Computed values

Q: What does DFT (PBEsol) give for intermetallic Ru<sub>3</sub>Pd<sub>3</sub>Al<sub>5</sub>Sn (Cmm2) (-0.5% biaxial strain in the (001) plane)?
A: The V/N is 14.1 Å³ per atom.

Task: estimate the r2SCAN meta-GGA result for HfZrTiRuN4 (P2/m) (+4.5% biaxial strain in the (001) plane).
Answer: V/N 11.3 Å³ per atom

Q: What does DFT-LDA give for GaMnIr2 (P4/mmm) (spins parallel)?
A: The V/N is 13.4 Å³ per atom.

Task: estimate the PET-OMAD-S (machine-learned potential) result for CrB-type BNb (Cmcm) (-1% uniaxial strain along [100]).
Answer: V/N 11.2 Å³ per atom
Experiment gives unstrained BNb (Cmcm) a volume of 11.39 Å³/atom (diffraction).

Task: estimate the CHGNet 0.3.0+D3(BJ) (machine-learned potential) result for beta-acetonitrile (C<sub>2</sub>H<sub>3</sub>N) (Cmc2<sub>1</sub>) (+4.5% uniaxial strain along [010]).
Answer: V/N 10.0 Å³ per atom
In experiments on unstrained C2H3N (Cmc21), the volume is 10.74 Å³/atom (206 K, diffraction).

Task: estimate the optB86b-vdW result for C<sub>4</sub>SiTiW<sub>2</sub> (P3m1).
Answer: V/N 12.3 Å³ per atom

Q: What does DFT (PBEsol) give for Sr<sub>3</sub>WO<sub>6</sub> (strontium tungsten oxide) (Fm-3m) (at 3 GPa)?
A: The V/N is 14.9 Å³ per atom.

Task: estimate the BEEF-vdW result for Hg2CdTe3 (P-3m1).
Answer: V/N 30.2 Å³ per atom

Task: estimate the DFT (PBEsol) result for CsNa<sub>3</sub>S<sub>2</sub> (cesium sodium sulfide) (P-4m2).
Answer: V/N 28.6 Å³ per atom

Q: What does DFT (PBEsol) give for intermetallic Nb<sub>2</sub>W<sub>5</sub> (R-3m) (+1% biaxial strain in the (11-20) plane)?
A: The V/N is 16.3 Å³ per atom.

Task: estimate the OFR2 result for Hf2CTe (P63/mmc).
Answer: V/N 17.2 Å³ per atom

Task: estimate the r²SCAN+rVV10 result for Pb<sub>3</sub>STe<sub>2</sub> (P-3m1).
Answer: V/N 31.3 Å³ per atom

Q: What does rVV10 give for C<sub>8</sub>H<sub>6</sub>Te<sub>2</sub> (P2<sub>1</sub>/c) (at 1.5 GPa)?
A: The V/N is 12.2 Å³ per atom.

Q: What does r²SCAN+D3(BJ) give for C<sub>6</sub>Cl<sub>2</sub>N<sub>4</sub>S<sub>2</sub> (P2<sub>1</sub>/c)?
A: The V/N is 15.2 Å³ per atom.
Measurements on it find a volume of 15.53 Å³/atom (293 K, diffraction).

Q: What does MS-PBEl give for intermetallic Ca<sub>3</sub>Tl<sub>4</sub>Al<sub>2</sub> (C2/m)?
A: The V/N is 26.9 Å³ per atom.

Q: What does LAK give for O<sub>6</sub>PbSb<sub>2</sub> (P-31m) (-3% biaxial strain in the (0001) plane)?
A: The V/N is 14.6 Å³ per atom.
In experiments on unstrained O6PbSb2 (P-31m), the volume is 14.54 Å³/atom (diffraction).

Q: What does r2SCAN meta-GGA give for intermetallic Hf<sub>6</sub>PtSn (P-3) (+3% biaxial strain in the (0001) plane)?
A: The V/N is 21.1 Å³ per atom.

Q: What does HSE06 hybrid DFT give for intermetallic SrMg<sub>2</sub>Hg<sub>2</sub> (I4/mmm)?
A: The V/N is 26.9 Å³ per atom.

Task: estimate the MEAM (force field) result for D022 Pt<sub>3</sub>V (I4/mmm) (-2% uniaxial strain along [001]).
Answer: V/N 14.4 Å³ per atom
As measured, unstrained Pt3V (I4/mmm) has a volume of 14.36 Å³/atom (diffraction).

Task: estimate the DFT (PBEsol) result for intermetallic OsRuRh<sub>8</sub> (P2/m) (-3% biaxial strain in the (100) plane).
Answer: V/N 13.0 Å³ per atom

Task: estimate the HISS result for Mn2AlB2 MAB phase (Cmmm) (remark: doubtful).
Answer: V/N 8.9 Å³ per atom
When Mn2AlB2 (Cmmm) is measured, the volume is 9.35 Å³/atom (diffraction).

Task: estimate the HSE06 hybrid DFT result for PdCu4Ni2 (P-1).
Answer: V/N 12.0 Å³ per atom

Task: estimate the HISS result for intermetallic NiCuAl (Imma) (at 4.5 GPa).
Answer: V/N 12.0 Å³ per atom

Q: What does SCAN give for FeB (iron boride) (P-6m2)?
A: The V/N is 8.0 Å³ per atom.
Measurements on FeB (Pnma) find a volume of 8.23 Å³/atom (300 K, diffraction).

Task: estimate the PET-OMAD-S (machine-learned potential) result for C<sub>3</sub>Ge<sub>3</sub>Si<sub>4</sub> (R3m) (+3% uniaxial strain along [11-20]).
Answer: V/N 15.0 Å³ per atom

Task: estimate the PET-OMat-S (machine-learned potential) result for NaSbTe<sub>2</sub> (R3m).
Answer: V/N 32.9 Å³ per atom

Q: What does MS1 give for Sn<sub>3</sub>PbTe<sub>4</sub> (tin lead telluride) (Pm-3m) (at 6 GPa)?
A: The V/N is 28.8 Å³ per atom.

Task: estimate the r²SCAN+rVV10 result for Mn3Au5 (Cmmm) (at 6 GPa).
Answer: V/N 15.9 Å³ per atom

Task: estimate the PET-MAD-S 1.6 (machine-learned potential) result for ScAg5 (C2/m).
Answer: V/N 17.9 Å³ per atom

Q: What does r²SCAN+rVV10 give for intermetallic V<sub>6</sub>WPd (Fmmm)?
A: The V/N is 13.6 Å³ per atom.

Q: What does r2SCAN meta-GGA give for As<sub>3</sub>Fe<sub>2</sub>P<sub>5</sub>Si<sub>8</sub> (P1) (P1 order with 53% unlike pairs)?
A: The V/N is 16.6 Å³ per atom.

Q: What does r2SCAN meta-GGA give for LuLiO2 (P63/mmc)?
A: The V/N is 14.3 Å³ per atom.